Calculated properties

Compound & Space group & Method & K_0 [GPa] & expt. \\
\hline
InVO4 & Cmcm & HSEsol, Reuss's bound, as under hydrostatic pressure & 86 & bulk modulus = 69 GPa (powder, synchrotron X-ray diffraction in a diamond-anvil cell) \\
NaAl11O17 & P63/mmc & AM05 & 156 & bulk modulus = 150 GPa (beta alumina, ceramic, nominal composition) \\